Computed values

ordered Cd₀.₂Zn₀.₈S (space group R3m, #160), +1.8% shear deformation between [0001] and [112̄0]
functional: HSE
computed lowest direct bandgap: 2.702 eV
E(ε) − E(0): 0.533 meV atom⁻¹
shear stress τ: 0.451 GPa
measured: Cd0.2Zn0.8S (alloy, F-43m): band gap 3.25 eV (film, 190 nm, optical absorption)

SrCa₅O₆ (space group C2/m, #12)
functional: HSE12+SOC
computed lowest direct bandgap: 5.978 eV
directional harmonic mean hole mass ⟨1/mh*⟩⁻¹: 0.893 mₑ

B₂PSb (space group R3m, #160), +1% uniaxial deformation along [112̄0]
functional: M06-SX
computed lowest direct bandgap: 1.659 eV

AlBN₂ (space group P3m1, #156), -1% (0001) biaxial strain
functional: HSE
computed lowest direct bandgap: 6.696 eV

Ga₂AlNP₂ (space group I4̄m2, #119), -2.4% (001) biaxial strain
functional: LDA (VWN)
computed lowest direct bandgap: 0.396 eV

Al4TeSeS2 (space group R3m), at 4 GPa
functional: r2SCAN+rVV10+SOC
computed lowest direct bandgap: 1.462 eV

CdMgZnSSe₂ (space group Cc, #9), +0.75% uniaxial deformation along [010]
functional: DD-r2SCANH
computed lowest direct bandgap: 3.270 eV

AlGa₃P₂As₂ (space group P3m1, #156), at 4 gigapascals
functional: r2SCANh
computed lowest direct bandgap: 1.943 eV

KLi₂SeCl (space group I4mm, #107)
functional: HSE
computed lowest direct bandgap: 3.848 eV

TaIrSi (space group F4̄3m, #216)
functional: B3PW91
computed lowest direct bandgap: 2.709 eV

Al4SbPBi2 (space group I-4)
functional: MVS
computed lowest direct bandgap: 1.436 eV

AgCu2SbS4 (space group I-42m)
functional: TASK
remark: doubtful: the gap is so narrow that the bands may be crossed or inverted
computed lowest direct bandgap: 0.087 eV

Mg₂GaBiO₆ (space group R3, #146)
functional: r²SCAN
computed lowest direct bandgap: 1.944 eV

monoclinic Cu2GeS3 (space group Cc), -1.5% biaxial strain in the (001) plane
functional: HISS
computed lowest direct bandgap: 2.017 eV
E(ε) − E(0): 4.359 meV atom⁻¹
avg. in-plane stress (+ = tension): -2.561 GPa
measured: unstrained Cu2GeS3 (Cc): band gap 1.59 eV (exciton photoluminescence)

Cs4AuCuAs2 (space group C2/m), +1.5% uniaxial strain along [100], other dimensions held
functional: HISS
computed lowest direct bandgap: 1.813 eV

CaH2 (space group Fm-3m)
functional: HSE12
computed lowest direct bandgap: 4.581 eV